Benchmark for C5H5CuIN3O (C2/c)

Volume: calculated: r2SCAN+rVV10 12.07 Å³/atom | experiment: 12.52 Å³/atom (100 K, diffraction)